{"compound": "CuAl5", "space_group": "P-62m", "method": "r2SCAN", "remark": "doubtful: the k-mesh, or the interpolation on it, may be too coarse", "unit-cell edge length a [angstrom]": 4.779, "c-axis lattice parameter [angstrom]": 4.603}
{"compound": "Cd2Al", "space_group": "Cmmm", "system": "on the lattice of Zn2Al", "method": "SG4", "electronic density of states near the Fermi level (within about 0.2 eV) [states/eV per atom]": 0.283}
{"compound": "CsRbLi2Hg2S4", "space_group": "Cmm2", "method": "r2SCAN", "volume [Å^3/atom]": 27.1}
{"compound": "SrGaAlTe2S2", "space_group": "Pnc2", "method": "r2SCAN", "mean separation ⟨d⟩ between sulfur and its 2 closest neighbors [angstrom]": 2.294}
{"compound": "MgCuAl", "space_group": "P-62m", "method": "r2SCAN", "ρ(300 K) [micro-ohm cm]": 9.5}
{"compound": "Nb6InSn", "space_group": "Pm-3", "method": "HSE06", "calculated band gap [eV]": 0.00}
{"compound": "Ga4AlSb5", "space_group": "I-4m2", "method": "PBEsol", "remark": "doubtful: the gap is so narrow that the bands may be inverted", "electron effective mass m* [m₀]": 0.02}
{"compound": "bismuth sulfoiodide", "space_group": "P21/m", "system": "constrained to the BiSBr lattice", "method": "HSE06+D3", "calculated smallest valence-to-conduction band gap at the same k-point [eV]": 2.408, "lab value": "unstrained BiSI (Pnma): smallest direct gap = 1.63 eV (room-temperature photoluminescence peak)"}
{"compound": "Sr2SH2", "space_group": "I4/mmm", "method": "LMBJ", "remark": "doubtful", "hole effective mass (harmonic mean over directions) [m₀]": 1.425}
{"compound": "CaCuPtSi2", "space_group": "I-4m2", "system": "+2.4% biaxial strain in the (001) plane, other dimensions held", "method": "PET-OMAD-S (machine-learned potential)", "total energy per atom referenced to zero strain [meV/atom]": 12.78, "mean in-plane normal stress in the tension-positive convention [GPa]": 4.961}
{"compound": "Au2SiTe3", "space_group": "Cmc21", "method": "rVV10", "E_f [eV per atom]": 0.05}
{"compound": "Fe2Co", "space_group": "P-3m1", "system": "+3% biaxial strain in the (0001) plane, other dimensions held", "method": "HSE06", "total magnetic moment per atom [μB per atom]": 2.54}
{"compound": "PdInSn", "space_group": "F-43m", "method": "HSE06", "calculated band gap [eV]": 0.00}
{"compound": "Ca2AuNi2", "space_group": "Immm", "system": "constrained to the Ca2RhNi2 lattice", "method": "PBEsol", "λ": 0.195, "electronic mean free path ℓ at room temperature [nm]": 11.29}
{"compound": "VMn3Sn2C2", "space_group": "P3m1", "method": "r2SCAN", "softest optical mode frequency at q = 0 (negative if unstable) [1/cm]": 60.77}
{"compound": "SrSc2TiO6", "space_group": "P-3m1", "method": "r2SCAN", "calculated band gap [eV]": 2.11}